First-principles data

zinc-blende CuBr, I_Br, 1-in-16 replacement
functional: PBE0
calculated widest gap near the Fermi level: 2.884 eV
calculated gap between filled and empty levels: 2.884 eV
experiment: undoped CuBr (F-43m): band gap 2.94 eV (298 K)

rhombohedral Mg₂GeSiO₆ in R3
functional: LAK
calculated widest gap near the Fermi level: 5.765 eV
calculated gap between filled and empty levels: 5.765 eV

MgV2O6 in Amm2
functional: DFT-HSE06
calculated widest gap near the Fermi level: 3.662 eV
calculated gap between filled and empty levels: 3.662 eV

InAlSb2 in Cm, neutral Al vacancy (site 1 of 3), 36-atom cell
functional: DFT-PBEsol
calculated widest gap near the Fermi level: 0.345 eV
calculated gap between filled and empty levels: 0.000 eV

HfGeO4 in Cmmm, In substituting for Ge, 1 in 4
functional: DFT-PBE
calculated widest gap near the Fermi level: 2.076 eV
calculated gap between filled and empty levels: 0.000 eV

monoclinic SnSi₅C₆ in Cm
functional: LAK
calculated widest gap near the Fermi level: 2.826 eV
calculated gap between filled and empty levels: 2.826 eV

rhombohedral Ge₅Si₉ in R3m
functional: GFN1-xTB (tight binding)
calculated widest gap near the Fermi level: 0.410 eV
calculated gap between filled and empty levels: 0.410 eV

InGaSSe, neutral S vacancy in a sheet, 36-atom cell
functional: HSEsol
calculated widest gap near the Fermi level: 1.637 eV
calculated gap between filled and empty levels: 1.637 eV

NaBiTi2O6 in R3, Nb substituting for Ti (6-fold site), 25% Nb
functional: DFT-HSE06
calculated widest gap near the Fermi level: 3.420 eV
calculated gap between filled and empty levels: 0.000 eV
largest spin moment on one atom: 0.234 μB
experiment: undoped Na0.5Bi0.5TiO3 (alloy, R3c): optical gap 3.03 eV (ceramic, direct-gap Tauc plot, UV-visible Tauc plot)

RhF3 in R-3c
functional: DFT-PBEsol
calculated widest gap near the Fermi level: 0.820 eV
calculated gap between filled and empty levels: 0.820 eV

rhombohedral CoZnO₃ in R3̄, Ga_Zn, 1-in-8 replacement
functional: DFT-PBEsol
calculated widest gap near the Fermi level: 0.468 eV
calculated gap between filled and empty levels: 0.000 eV

rhombohedral BiFeO₃ in R3c
functional: AM05
calculated widest gap near the Fermi level: 0.988 eV
calculated gap between filled and empty levels: 0.988 eV

rhombohedral ordered ZnSe₀.₅Te₀.₅ in R3m
functional: DFT-HSE06
calculated widest gap near the Fermi level: 1.560 eV
calculated gap between filled and empty levels: 1.560 eV
experiment: ZnSe0.5Te0.5 (alloy, F-43m): band gap 2.12 eV

TiO2-II in Pbcn, Ga substituting for Ti, 25% Ga
functional: HSEsol
calculated widest gap near the Fermi level: 2.121 eV
calculated gap between filled and empty levels: 1.396 eV
net spin moment of the cell: 1 μB
largest spin moment on one atom: 0.423 μB
experiment: TiO2 (Pbcn): band gap 3.18 eV (powder, nanostructure, valence-loss EELS and UV-VIS diffuse reflectance)

half-Heusler ScNiSb
functional: PBE0
calculated widest gap near the Fermi level: 1.040 eV
calculated gap between filled and empty levels: 1.040 eV
experiment: band gap 0.38 eV (Arrhenius fit of resistivity)

tetragonal ZnIn₂S₄ in I4₁/amd, neutral V_S, supercell size: 28 atoms
functional: DFT-PBEsol
calculated widest gap near the Fermi level: 0.596 eV
calculated gap between filled and empty levels: 0.596 eV
experiment: undoped ZnIn2S4 (phase not stated): optical gap 2.47 eV (powder, direct Tauc plot, sample DI-120 prepared at 120 C, diffuse reflectance)

Al4Se3S in R3m
functional: PBE+D3(BJ)
calculated widest gap near the Fermi level: 1.192 eV
calculated gap between filled and empty levels: 1.192 eV

BaSnF₄, neutral V_Sn in a sheet, supercell size: 24 atoms
functional: HSE06@PBE
remark: doubtful
calculated widest gap near the Fermi level: 2.459 eV

B1 BaS
functional: MS2
calculated widest gap near the Fermi level: 2.466 eV
calculated gap between filled and empty levels: 2.466 eV
experiment: band gap 3.78 eV

cubic Si₁₅Sb in F4̄3m
functional: MS2
calculated widest gap near the Fermi level: 0.671 eV
calculated gap between filled and empty levels: 0.000 eV

monoclinic Al₃As₂Sb in Cm, Ge_Al (next to 3 As and 1 Sb), 1-in-15 replacement
functional: DFT-PBE
calculated widest gap near the Fermi level: 0.641 eV
calculated gap between filled and empty levels: 0.000 eV

hexagonal ordered InSe₀.₅S₀.₅ in P6̄m2
functional: HSE06@PBE
calculated widest gap near the Fermi level: 1.102 eV
calculated gap between filled and empty levels: 1.102 eV

trigonal CdZnSSe in P3m1, As_S (next to 3 Cd and 1 Zn), 1-in-8 replacement
functional: DFT-PBE
remark: doubtful: the moment doesn't fit the electron count, so bands are partly filled on this k-mesh
calculated widest gap near the Fermi level: 0.473 eV
calculated gap between filled and empty levels: 0.000 eV
experiment: Cd0.5Zn0.5S0.5Se0.5 (wurtzite, P63mc): band gap 2.43 eV (film, 300 K, optical transmission)

orthorhombic CsLi₂Cl₃ in Cmcm, Mn_Li, 1-in-8 replacement
functional: DFT-PBEsol
calculated widest gap near the Fermi level: 1.532 eV
calculated gap between filled and empty levels: 0.600 eV

triclinic CuMnO₂ in P1̄, Ag_Cu, 1-in-8 replacement
functional: DFT-PBEsol
calculated widest gap near the Fermi level: 0.407 eV
calculated gap between filled and empty levels: 0.407 eV

Ga3AlAs4 in Pmm2
functional: PBE+D3(BJ)
calculated widest gap near the Fermi level: 0.737 eV
calculated gap between filled and empty levels: 0.737 eV
experiment: Ga0.75Al0.25As (alloy, F-43m): band gap 1.81 eV (film, 300 K, direct, reflectivity)

orthorhombic SnHfO₄ in Cmmm, neutral V_Sn, supercell size: 24 atoms
functional: DFT (LDA)
calculated widest gap near the Fermi level: 2.521 eV
calculated gap between filled and empty levels: 0.000 eV

tetragonal ordered Hf₀.₅Zr₀.₅O₂ in P4̄m2, neutral V_Hf, supercell size: 24 atoms
functional: HSE06@PBE
calculated widest gap near the Fermi level: 3.184 eV
calculated gap between filled and empty levels: 1.577 eV
net spin moment of the cell: 4 μB
largest spin moment on one atom: 0.418 μB

3C-GeC, As_C, 1-in-16 replacement
functional: DFT-PBE
calculated widest gap near the Fermi level: 0.943 eV
calculated gap between filled and empty levels: 0.000 eV

cubic Y₃Au₃Sb₄ in I4̄3d, neutral V_Sb, supercell size: 40 atoms
functional: HSEsol
remark: doubtful
calculated widest gap near the Fermi level: 0.278 eV
calculated gap between filled and empty levels: 0.278 eV

trigonal Se, +3% biaxial strain in the (0001) plane
functional: rVV10
calculated widest gap near the Fermi level: 0.785 eV
calculated gap between filled and empty levels: 0.785 eV
experiment: unstrained Se (P3121): band gap 1.85 eV

α-Si₃N₄, neutral Siᵢ, supercell size: 28 atoms
functional: DFT-HSE06
calculated widest gap near the Fermi level: 2.139 eV
calculated gap between filled and empty levels: 1.760 eV
experiment: undoped Si3N4 (P31c): optical gap 5.6 eV (powder, diffuse reflectance edge)